DFT results

orthorhombic AgPtCoRu (Pmmm, orthorhombic) (at 3 GPa) was studied in PBEsol, where its average volume per atom equals 13.8 Å^3/atom.
Within LDA, tetragonal GaScBa2O4F2 (I4/mmm, tetragonal) is found to have an average volume per atom of 13.1 Å^3/atom.
B3 BeS (-1.5% uniaxial strain along [001]) was studied in MACE-MPA-0 (machine-learned potential), where its average volume per atom equals 14.3 Å^3/atom.
trigonal GaBNAs (P3m1, trigonal) was studied in rev-vdW-DF2, where its average volume per atom equals 14.2 Å^3/atom.
Ga4N3As (Pmm2) was studied in GFN1-xTB (tight binding), where its average volume per atom equals 15.2 Å^3/atom.
orthorhombic BeBr2 (Ibam, orthorhombic) (+1.5% uniaxial strain along [001]) was studied in PET-MAD-S 1.6+D3(BJ) (machine-learned potential), where its average volume per atom equals 26.8 Å^3/atom. As measured, unstrained BeBr2 (Ibam) has a volume of 26.77 Å³/atom (diffraction).
La2Ru3Pt3B4 (P6/mmm) (-1% biaxial strain in the (10-10) plane) was studied in PBEsol, where its average volume per atom equals 13.6 Å^3/atom.
Within LDA, trigonal Al3Pt2 (P-3m1, trigonal) is found to have an average volume per atom of 15.7 Å^3/atom.
Within PBEsol, trigonal MnCd3As2I2 (P3m1, trigonal) (-1% uniaxial strain along [1-100]) is found to have an average volume per atom of 31.8 Å^3/atom.
cubic MoCaBa2O6 (Fm-3m, cubic) (-3% biaxial strain in the (001) plane) was studied in PET-OMat-S (machine-learned potential), where its average volume per atom equals 14.6 Å^3/atom. Experiment gives unstrained MoCaBa2O6 (Fm-3m) a volume of 14.71 Å³/atom (diffraction).
ScPb2TaO6 (Pmm2) (-1% biaxial strain in the (001) plane) was studied in CHGNet 0.3.0 (machine-learned potential), where its average volume per atom equals 14.0 Å^3/atom.
Within PW91, rhombohedral ordered Sc0.5In0.5N (R-3m, rhombohedral) is found to have an average volume per atom of 12.4 Å^3/atom.
cubic Rh3Hf (Pm-3m, cubic) was studied in PBEsol, where its average volume per atom equals 14.7 Å^3/atom. As measured, Rh3Hf (Pm-3m) has a volume of 14.96 Å³/atom (diffraction).
GaAl2AsSb2 (Imm2) (at 6 GPa) was studied in PBE, where its average volume per atom equals 25.6 Å^3/atom.
Within GFN1-xTB (tight binding), tetragonal Cu (I4/mmm, tetragonal) is found to have an average volume per atom of 14.1 Å^3/atom. As measured, Cu (Fm-3m) has a volume of 11.49 Å³/atom (180 K, diffraction).
rhombohedral Cu2OSe (R-3m, rhombohedral) was studied in revPBE, where its average volume per atom equals 13.6 Å^3/atom.
Within MACE-MPA-0+D3(BJ) (machine-learned potential), tetragonal PbHfSr2O6 (P4/m, tetragonal) is found to have an average volume per atom of 14.3 Å^3/atom.
Within PBE+D3(BJ), trigonal ZrHf2Se6 (P-3m1, trigonal) (-2% biaxial strain in the (0001) plane) is found to have an average volume per atom of 23.5 Å^3/atom.
trigonal InAg (P-3m1, trigonal) (+3% biaxial strain in the (0001) plane) was studied in PBE, where its average volume per atom equals 22.6 Å^3/atom.
Within PET-OMat-S (machine-learned potential), monoclinic Pb6S5Se (C2/m, monoclinic) (-3% biaxial strain in the (100) plane) is found to have an average volume per atom of 26.6 Å^3/atom.
trigonal Ga3In2YSc3Sb9 (P31m, trigonal) was studied in MACE-MPA-0 (machine-learned potential), where its average volume per atom equals 26.5 Å^3/atom.
hexagonal Tl (P63/mmc, hexagonal) (-1% biaxial strain in the (0001) plane) was studied in r2SCAN (remark: doubtful: the k-mesh, or the interpolation on it, may be too coarse), where its average volume per atom equals 29.8 Å^3/atom. As measured, unstrained Tl (P63/mmc) has a volume of 28.04 Å³/atom (5 K, diffraction).
Within r2SCAN, alpha-W2C (P-3m1, trigonal) is found to have an average volume per atom of 12.5 Å^3/atom.
Within PBEsol, orthorhombic Pt5Pd4Fe2Mn (Pmm2, orthorhombic) (+1% uniaxial strain along [010]) is found to have an average volume per atom of 14.3 Å^3/atom.
Within PBEsol, Ge2Sb2Te5 (P-1) (P-1 order with 50% unlike pairs) is found to have an average volume per atom of 29.9 Å^3/atom.
monoclinic Sb4As3I3 (Cm, monoclinic) (+1.5% uniaxial strain along [001]) was studied in PBE+D3(BJ), where its average volume per atom equals 30.3 Å^3/atom.
hexagonal LaBr3 (P63/m, hexagonal) (+2.4% biaxial strain in the (0001) plane) was studied in CHGNet 0.3.0 (machine-learned potential), where its average volume per atom equals 33.3 Å^3/atom. In the lab, unstrained LaBr3 (P63/m) shows a volume of 30.98 Å³/atom (diffraction).
ScB4As5 (R3m) was studied in PBEsol, where its average volume per atom equals 15.4 Å^3/atom.
orthorhombic AuKS (Cmcm, orthorhombic) was studied in AM05, where its average volume per atom equals 28.6 Å^3/atom. As measured, it has a volume of 26.89 Å³/atom (diffraction).
Within PBEsol, tetragonal Ti2PbSrO6 (P4mm, tetragonal) (P4mm order with 33% unlike pairs) is found to have an average volume per atom of 12.0 Å^3/atom.
Within LDA, rhombohedral BiSbSeTe2 (R3m, rhombohedral) is found to have an average volume per atom of 30.0 Å^3/atom.
Within SevenNet-0 (machine-learned potential), orthorhombic TaY3O7 (Cmcm, orthorhombic) is found to have an average volume per atom of 13.5 Å^3/atom. In experiments on TaY3O7 (C2221), the volume is 13.17 Å³/atom (diffraction).